LiY2RuO6 (P21/c) by DFT (r2SCAN) (remark: not the ground state) => formation enthalpy -2.74 eV/atom
BaAg$_2$SnS$_2$Se$_2$ (C2), under biaxial strain of -1% in the (001) plane by PET-OMat-S+D3(BJ) (machine-learned potential) => E(ε) − E(0) 0.876 meV/atom, average in-plane stress (tensile positive) -0.530 GPa
Pt$_3$Al (R$\bar{3}$m) by hybrid DFT (HSE06) => atomic volume 14.6 A^3/atom
TlGa$_3$Al$_2$As$_6$ (P3m1) by SevenNet-0 (machine-learned potential) => bulk modulus B$_0$ 56 GPa
K$_2$LiIrCl$_6$ (I4/m), in the Rb$_2$LiIrCl$_6$ lattice by hybrid DFT (HSE06) => calculated band-gap energy 3.13 eV
Al$_2$Si$_2$S$_3$O$_3$ (P1) by DD-r2SCANH => calculated band-gap energy 4.19 eV
TaIrGe (F$\bar{4}$3m), under biaxial strain of +1% in the (110) plane by SCAN+rVV10 => atomic volume 17.5 A^3/atom
MnRhPtAl (F$\bar{4}$3m), in the MnCoPtAl lattice by hybrid DFT (HSE06) => magnetic moment 1.25 μB/atom
Sn$_8$PbSi (I$\bar{4}$) by DFT (PBEsol) => atomic volume 33.7 A^3/atom
Ba$_2$SrV$_2$O$_8$ (R$\bar{3}$m) by DFT (r2SCAN) => m$_e$* 2.03 m_0
Zr$_4$NiCu (Cmmm) by DFT (PBEsol) => lowest Γ-point phonon frequency excluding acoustic modes (imaginary reported as negative) 61.80 1/cm
PtNi$_2$Si$_4$ (R$\bar{3}$m), 3 GPa by MACE-MPA-0 (machine-learned potential) (remark: without LO-TO splitting) => maximum zone-center phonon frequency (no LO-TO splitting) 366 1/cm
alpha-MgH$_2$, 3 GPa by DFT (r2SCAN) (remark: doubtful: two programs disagree under PBEsol) => directionally averaged linear coefficient of thermal expansion (CTE) at 300 K 3.423 ppm/°C
CdZn$_3$Te$_4$ (R3m), uniaxial strain ∥ [11$\bar{2}$0]: +3% by DFT (r2SCAN) => atomic volume 30.5 A^3/atom
AlPS$_4$ (I$\bar{4}$) by rSCAN => atomic volume 22.6 A^3/atom [experimental value: AlPS4 (P222): volume = 23.99 Å³/atom (diffraction)]
Y$_3$Rh$_2$Ag (P4/mmm), under biaxial strain of -0.75% in the (001) plane by PET-OMAD-S (machine-learned potential) (remark: without LO-TO splitting) => maximum zone-center phonon frequency (no LO-TO splitting) 184 1/cm
Pb$_2$GeSn (Pmm2), 3 GPa by MACE-MPA-0 (machine-learned potential) => atomic volume 33.2 A^3/atom
GeSnS$_2$Se$_2$ (Cm) by rVV10 => formation enthalpy -0.27 eV/atom
Ge$_2$Bi$_2$S$_5$ (R3m) by rVV10 (remark: without LO-TO splitting) => maximum zone-center phonon frequency (no LO-TO splitting) 264 1/cm
HfCu$_2$ (P6/mmm), under biaxial strain of +0.75% in the (0001) plane by DFT (PBEsol) (remark: doubtful) => E(ε) − E(0) 1.423 meV/atom
Na$_4$SSe (R$\bar{3}$m) by DFT (r2SCAN) => mass density 2.312 g/cm3, average nearest-neighbor distance ⟨d$_{NN}$⟩ 2.839 angstrom, a 4.688 angstrom, unit-cell parameter c 22.98 angstrom, average distance from the Na site to its first coordination shell 3.048 angstrom
AlHfZn$_4$ (P6/mmm) by DFT (PBEsol) => atomic volume 15.4 A^3/atom
spinel CdIn$_2$O$_4$ by r2SCAN+D3(BJ) => lowest Γ-point phonon frequency excluding acoustic modes (imaginary reported as negative) 85.66 1/cm, one-third of the trace of the high-frequency dielectric tensor 4.351, n$_∞$ (orientational average) 2.086, optical anisotropy Δn (n$_e$ − n$_o$) 0.000
TeS$_2$ (R$\bar{3}$m), under biaxial strain of -3% in the (0001) plane by HSE06+D3 => ε$_{zz}$ (z normal to the (0001) plane) 1.542 %